First-principles data

formula & symmetry & experimental value & functional & V/N [A^3/atom] \\
\hline
C2LaN2Th3 & No. 166 & - & r2SCAN & 18.7 \\
BaO17Si5Y4 & No. 11 & - & HSE06 & 13.4 \\
Fe-Pd compound FePd3 & No. 166 & - & r2SCAN & 14.4 \\
Bi3Ir8S2Sb5Se6 & No. 146 & - & r2SCAN & 20.2 \\
Hf3Se5Te & No. 157 & - & r²SCAN+D4 & 27.0 \\
Cs2NaCdBiTe & Pmc21 & - & r²SCAN+rVV10 & 37.5 \\
scandium oxide Sc7O8 & No. 225 & - & PBEsol & 11.2 \\
Cu2S (dicopper sulfide) & No. 60 & Cu2S (P43212): volume 15.02 Å³/atom (diffraction) & HSE06 & 15.2 \\
cubic gallium mononitride & - & GaN (P63mc): volume 11.52 Å³/atom (diffraction) & r2SCAN & 11.4 \\
CaMnS4Si & No. 82 & - & r2SCAN & 21.9 \\
Hg2WO4 & C2/c & - & HSE06 & 17.4 \\
zirconium aluminum carbide ZrAl3C3 & No. 194 & - & r2SCAN & 11.7 \\
lanthanum niobium tungsten oxide La4Nb4W5O27 & No. 123 & - & r2SCAN & 13.7 \\
CaKNaS4Si & No. 4 & - & HSE06 & 24.4 \\
niobium nitride Nb6N7 & No. 148 & - & PBEsol & 10.9 \\
yttrium scandium selenide YSc6Se8 & No. 225 & - & PBEsol & 20.9 \\
zirconium technetium germanide ZrTcGe & No. 189 & - & PBEsol & 16.3 \\
AlO6SbSr2 & No. 225 & - & HSE06 & 11.7 \\
Cs-Ag-Pb compound Cs7AgPb8 & No. 205 & - & r²SCAN+rVV10 & 47.0 \\
As3IrSi3 & No. 4 & - & r2SCAN & 18.6 \\
TiVO4 & Cmmm & - & r2SCAN & 10.1 \\
N3NbO2ScTa & No. 36 & - & r2SCAN & 13.0 \\
TiSe (titanium(II) selenide) & No. 194 & TiSe (Pnma): volume 17.56 Å³/atom (diffraction) & r2SCAN & 17.2 \\
AlMoO3 & P-6m2 & - & r²SCAN+U & 10.5 \\